We ran PBEsol on SmNiFeSn2 in I-4m2, No. 119 and found that its volume is 20.3 Å³/atom.
We ran SevenNet-l3i5+D3(BJ) (machine-learned potential) on sinoite (Si2N2O) (biaxial ε∥ = +2%, (001) plane) and found that its volume is 12.3 Å³/atom. In experiments on unstrained Si2N2O (Cmc21), the volume is 11.70 Å³/atom (diffraction).
We ran r²SCAN on Ag3Bi2SbSe6 in P-3m1, No. 164 and found that its volume is 24.5 Å³/atom.
We ran r2SCAN+D4 on wurtzite ZnS in P63mc, No. 186 (wurtzite starting geometry) and found that its volume is 19.4 Å³/atom. Measurements on it find a volume of 19.81 Å³/atom (diffraction).